{"formula": "rhombohedral aluminium carbide", "sg": "R-3m, No. 166", "case": "+1.8% [0001]/[11-20] shear strain", "xc": "MACE-MPA-0+D3(BJ) (machine-learned potential)", "strain energy [meV per atom]": 1.069, "shear component of the stress tensor [GPa]": 1.668}
{"formula": "Ni5SbTe2", "sg": "I4/mmm", "case": "at 8 GPa", "xc": "r²SCAN+rVV10", "volume change [%]": -9.874}
{"formula": "LuVS4", "sg": "C2/c", "xc": "r²SCAN+SOC", "electronic density of states near the Fermi level (within about 0.4 eV) [states/eV per atom]": 0.225}
{"formula": "Ga3AlSb2P2", "sg": "Cmm2, No. 35", "xc": "HSE06", "calculated energy gap [eV]": 0.96}
{"formula": "Zr2TaNb5O12", "sg": "P1, No. 1", "xc": "r²SCAN+D3(BJ)-ATM", "remark": "doubtful: it includes the strain energy of another functional's geometry", "formation energy from the elements [eV atom⁻¹]": -2.88}
{"formula": "Nb6Cr", "sg": "C2/m, No. 12", "xc": "N12", "electronic density of states near the Fermi level (within about 0.2 eV) [states/eV per atom]": 1.219}
{"formula": "InGa2AsSb2", "sg": "I-4m2, No. 119", "xc": "MS-B86bl", "volume per atom [Å³ per atom]": 29.2}
{"formula": "Li3PTeSe3", "sg": "Cm, No. 8", "xc": "PBEsol", "K_0 [GPa]": 27}
{"formula": "CClN", "sg": "Pmmn, No. 59", "case": "external pressure of 3 GPa", "observed": "CClN (Pmmn) at ambient pressure: highest zone-centre phonon 2210 cm⁻¹ (polycrystal, 78 K, Raman)", "xc": "r²SCAN+D3(BJ)", "remark": "without LO-TO splitting", "highest optical phonon frequency at Γ [cm-1]": 2278}
{"formula": "Ni7Hg", "sg": "Fm-3m, No. 225", "xc": "HSE06", "lowest zone-center optical phonon frequency (negative if imaginary) [cm-1]": 95.37}
{"formula": "B11 TiAg", "sg": "P4/nmm", "case": "+2.4% uniaxial strain along [110]", "observed": "unstrained TiAg (P4/mmm): volume 17.17 Å³/atom (diffraction)", "xc": "r2SCAN", "volume per atom [Å³ per atom]": 17.2}
{"formula": "HfSnPtSe3S3", "sg": "P1, No. 1", "xc": "rVV10", "electron band mass [m0]": 0.53}
{"formula": "NiAg2Sn2", "sg": "P-6m2, No. 187", "xc": "HSE12", "remark": "without LO-TO splitting", "highest optical phonon frequency at Γ [cm-1]": 206}
{"formula": "V2IrC", "sg": "R-3m, No. 166", "xc": "PBEsol", "electronic density of states near the Fermi level (within about 0.2 eV) [states/eV per atom]": 0.709, "average band velocity magnitude at E_F [10⁵ m/s]": 3.605, "polycrystalline shear modulus in the Voigt-Reuss-Hill approximation [GPa]": 147.1, "polycrystalline Young's modulus (Hill) [GPa]": 378.5, "elastic stiffness coefficient c11 [GPa]": 535.9, "elastic stiffness coefficient c12 [GPa]": 160.4}
{"formula": "Au2Cu3", "sg": "I4/mmm", "case": "at 3 GPa", "xc": "HSEsol", "calculated energy gap [eV]": 0.00}
{"formula": "ordered CdSe0.25Te0.75", "sg": "P4/mmm, No. 123", "xc": "HISS", "volume per atom [Å³ per atom]": 26.6}